A neutral Ba vacancy defect (VBa) in perovskite BaSnO$_3$ (40-atom cell) was studied in revPBE+D3(BJ), where its computed maximum bandgap in the neighbourhood of the Fermi energy equals 0.287 eV and its computed HOMO-LUMO gap equals 0.000 eV. In experiments on undoped BaSnO3 (perovskite, Pm-3m), the band gap is 3.2 eV.

KAu$_4$Sn$_2$ (I4/mcm) was studied in PBE+D3(BJ), where its DOS within ~0.4 eV of E$_F$ equals 0.344 states/eV per atom.

The (001) surface of ramsdellite MnO$_2$ (Pnma) (9.2 Å film) was studied in PBEsol (remark: not the ground state), where its largest atomic spin magnetic moment equals 2.788 μ_B.

Within PBEsol, the (110) surface of bcc Ta (13.9 Å film) is found to have a WF of 4.82 eV. Measurements on it find a work function of 4.8 eV (bcc, single crystal, (110) face, thermionic emission).

Within HSE06@PBE, InAl2P3 (I-4m2) is found to have a computed lowest direct bandgap of 2.541 eV.

Within PET-OMat-S (machine-learned potential), the (11$\bar{2}$0) surface of BaYbPBr (R3m) (6.7 Å film) is found to have a surface energy σ of 0.59 J m-2.

Within LDA, a sheet of ZrTiSe4 (P2/m) (2 layers) is found to have a cleavage energy E$_{cl}$ of 0.28 J m-2.

Within vdW-DF-cx, BAs (P63/mmc) is found to have an average volume per atom of 17.9 A^3/atom. When BAs (F-43m) is measured, the volume is 13.63 Å³/atom (diffraction).

Within PBEsol+D3(BJ), MgO (P4$_2$/mnm) (remark: doubtful: it includes the strain energy of another functional's geometry) is found to have an enthalpy of formation of -2.66 eV atom⁻¹. In experiments on MgO (Fm-3m), the formation enthalpy is -601.7 kJ/mol (298 K, coarse-crystalline).

Within r²SCAN, Ga substituting for Si (site 9 of 9) in GeSi3 (P3m1) (11.1% Ga) is found to have a computed HOMO-LUMO gap of 0.000 eV.

Substitutional Bi on the Hf site (BiHf) in ordered Hf$_{0.25}$Zr$_{0.5}$Ti$_{0.25}$O$_2$ (I$\bar{4}$) (1 in 4) was studied in r²SCAN, where its unit-cell edge length a equals 5.053 angstrom, its cell length c equals 10.51 angstrom, its average bond length at the dopant site (4 nearest neighbors) equals 2.166 angstrom and its atomic volume change ΔΩ/Ω$_0$ equals 1.478 %.

The (11-20) surface of PdCoOSe (R3m) (4.8 Å film) was studied in PBE, where its DOS within ~0.2 eV of E$_F$ equals 1.074 states/eV per atom.

Within PET-OMat-S (machine-learned potential), neutral antisite Co on the Cl sublattice (CoCl) in a sheet of CoCl$_2$ (36-atom cell, Cl-rich) is found to have a defect formation enthalpy ΔH$_f$ of 5.85 eV.

cubic SrZrO$_3$ (Pm$\bar{3}$m) was studied in PBE, where its computed band gap E$_g$ equals 3.31 eV.

TiTaAl$_6$ (Cmmm) was studied in r²SCAN, where its DOS within ~0.4 eV of E$_F$ equals 0.294 states/eV per atom.

Within PBEsol, the (010) surface of NiAl3 (P21/m) (7.2 Å film) (remark: doubtful) is found to have a DOS within ~0.2 eV of E$_F$ of 0.506 states/eV per atom.